Simulation summary

Calculations on RuPd8 (space group I4/mmm) with r²SCAN (remark: doubtful: the cells may be in different spin or electronic states, so their differences needn't come from the stated change) yield a cell volume per atom of 15.0 A^3/atom.

Calculations on CdS2SeTe3Zn5 (space group Cm, No. 8) with PET-OMat-S (machine-learned potential) yield a cell volume per atom of 26.3 A^3/atom.

Calculations on FrAgSnCl4F2 (space group C2) with PET-MAD-S 1.6+D3(BJ) (machine-learned potential) yield a cell volume per atom of 27.3 A^3/atom.

With DFT-LDA, we obtain for BGa2InP4 (space group Amm2, No. 38) a cell volume per atom of 18.8 A^3/atom.

Calculations on HfZrMoGe2 (hafnium zirconium molybdenum germanide) (space group Cmmm, No. 65) with r²SCAN yield a cell volume per atom of 17.6 A^3/atom.

With r²SCAN, we obtain for Ni3Zn3Ga intermetallic (space group R-3m, No. 166) a cell volume per atom of 12.9 A^3/atom.

Calculations on IrPtSi (iridium platinum silicide) (space group P4/nmm, No. 129) with SevenNet-l3i5 (machine-learned potential) yield a cell volume per atom of 15.1 A^3/atom.

Calculations on Ca2Au2Zn intermetallic (space group P4/mbm, No. 127) with r²SCAN yield a cell volume per atom of 23.3 A^3/atom.

With GGA-PBEsol, we obtain for CrB-type NbB (space group Cmcm) a cell volume per atom of 11.2 A^3/atom. Measurements on NbB (Cmcm) find a volume of 11.39 Å³/atom (diffraction).

Calculations on HNbPo2 (space group R3m, No. 160) with rev-vdW-DF2 yield a cell volume per atom of 22.6 A^3/atom.

With PET-OMAD-S (machine-learned potential), we obtain for Ti4Rh4As3P (space group P-43m) a cell volume per atom of 16.2 A^3/atom.

Calculations on MgPt3 intermetallic (space group Pm-3m, No. 221) with GGA-PBEsol yield a cell volume per atom of 14.9 A^3/atom. When MgPt3 (P4/mmm) is measured, the volume is 14.00 Å³/atom (diffraction).